First-principles data

B₄MgSc in Pmma, No. 51, m/n superlattice, m = 2, n = 2 by DFT-r2SCAN => electrical resistivity at 300 K 11 μΩ cm
Ti2CuAl3 in R-3m by DFT-PBEsol => lowest optical phonon frequency at Γ (imaginary shown as negative) 113.2 cm⁻¹
Ge₃HfMn₃Sc₂ in Amm2, No. 38 by vdW-DF-cx => DOS within ~0.4 eV of E_F 0.813 states/eV per atom, near-E_F spin polarization -17.80 %, largest on-site spin moment 2.794 μB
CoPt4Ni in P4/mmm, +0.75% uniaxial strain along [100] by DFT-r2SCAN (remark: without LO-TO splitting) => highest phonon wavenumber at q = 0 (without LO–TO splitting) 249 cm⁻¹
AlAs₅Ga₂Tl₂ in I4̄m2, No. 119 by DFT-PBEsol => bulk elastic modulus 59 GPa
LiPPb in P4/nmm, No. 129 by mBEEF => heat of formation -0.3 eV atom⁻¹
Lu₂O₂S in P6₃/mmc, No. 194, with the lattice vectors of Sc₂O₂S by sX-LDA => calculated E_g^dir 3.915 eV; vs measured: Lu2O2S (P-3m1): optical gap 4.48 eV (at an unstated temperature, by diffuse reflectance, on a powder)
ordered ZnGe₀.₅Si₀.₅SbAs in C2, No. 5 by MACE-MPA-0 (machine-learned potential) => heat of formation -0.1 eV atom⁻¹
AgAu₄In in C2/m, No. 12 by DFT-PBEsol => atomic volume 18 Å3/atom
Rb2CdZnSb2 in P-6m2 by DFT-HSE06 => heat of formation -0.4 eV atom⁻¹
cubic H₂La by DFT-HSE06 => calculated energy gap 0.0 eV; vs measured: band gap 0 eV (metallic, no gap)
NiP₃Si₂ in Imm2, No. 44, uniaxial strain ε = +3% along [100] by MACE-MPA-0 (machine-learned potential) => atomic volume 17 Å3/atom
wurtzite GaN, -1% isotropic strain within the (101̄0) plane by TM (remark: doubtful: the cell isn't fully relaxed) => calculated energy gap 2.0 eV; vs measured: unstrained GaN (P63mc): band gap 3.36 eV (bulk)
spinel Al₂CdO₄ by MACE-MPA-0 (machine-learned potential) => heat of formation -2.6 eV atom⁻¹; vs measured: formation enthalpy -1917 kJ/mol (298 K, Kubaschewski's thermochemical tables)
Na2LiSb in F-43m by optB88-vdW (remark: without LO-TO splitting) => highest phonon wavenumber at q = 0 (without LO–TO splitting) 245 cm⁻¹
2H-NbSe₂ by BEEF-vdW => DOS within ~0.2 eV of E_F 0.972 states/eV per atom